Within PBEsol, monoclinic CNaO₂ [No. 14] is found to have a cell volume per atom of 11.9 Å³ per atom. Measurements on it find a volume of 11.71 Å³/atom (140 K, diffraction).
HfTiNb2C2N2 [P3m1] (+1% uniaxial strain along [11-20]) was studied in AM05, where its cell volume per atom equals 10.8 Å³ per atom.
monoclinic C₂CrMoSe₂ [No. 10] was studied in PET-OMat-S (machine-learned potential), where its cell volume per atom equals 14.8 Å³ per atom.
Within SevenNet-l3i5 (machine-learned potential), rhombohedral ordered ScGa₀.₅Al₀.₅O₃ [No. 146] (at p = 7.5 GPa) is found to have a cell volume per atom of 10.1 Å³ per atom.
EuAs2P8 [Cmc21] was studied in PBE+U, where its cell volume per atom equals 23.3 Å³ per atom.
monoclinic GeN₄SiSn [No. 6] was studied in PET-OMat-S+D3(BJ) (machine-learned potential), where its cell volume per atom equals 12.8 Å³ per atom.
Within rigid-ion Morse (force field), orthorhombic Ba₂O₉SrTi₃ [No. 25] (under uniaxial strain of -1% in the [010] direction) (remark: doubtful) is found to have a cell volume per atom of 12.5 Å³ per atom.
Within PET-MAD-S 1.6+D3(BJ) (machine-learned potential), monoclinic PtS₄Zr [No. 10] ((100) in-plane biaxial strain of -2%) is found to have a cell volume per atom of 20.3 Å³ per atom.